Compound  Space group  Theory  Remark  Highest Γ-point phonon frequency [cm-1]  measured
orthorhombic caesium selenocyanate  Pnma  r²SCAN+rVV10  without LO-TO splitting  2092  highest zone-centre phonon = 2057 cm⁻¹ (powder, Raman)
rhombohedral Sn<sub>2</sub>LiRbTe<sub>3</sub>  R3m  r²SCAN+rVV10  without LO-TO splitting  343  -
monoclinic potassium selenocyanate  P2<sub>1</sub>/c  r²SCAN+rVV10  without LO-TO splitting  2106  highest zone-centre phonon = 2074 cm⁻¹ (powder, Raman)
triclinic W<sub>4</sub>CaNa<sub>3</sub>O<sub>7</sub>N<sub>5</sub>  P1  r2SCAN  without LO-TO splitting  1073  -
trigonal AlSiCN  P3m1  r²SCAN+rVV10  without LO-TO splitting  805  -
cubic rubidium trifluorocadmate  Pm-3m  r²SCAN+rVV10  without LO-TO splitting  438  -
Bi4Re2O13  P1  r²SCAN+rVV10  without LO-TO splitting  1042  -
RbBiTe2  R-3m  r²SCAN+rVV10  without LO-TO splitting  132  -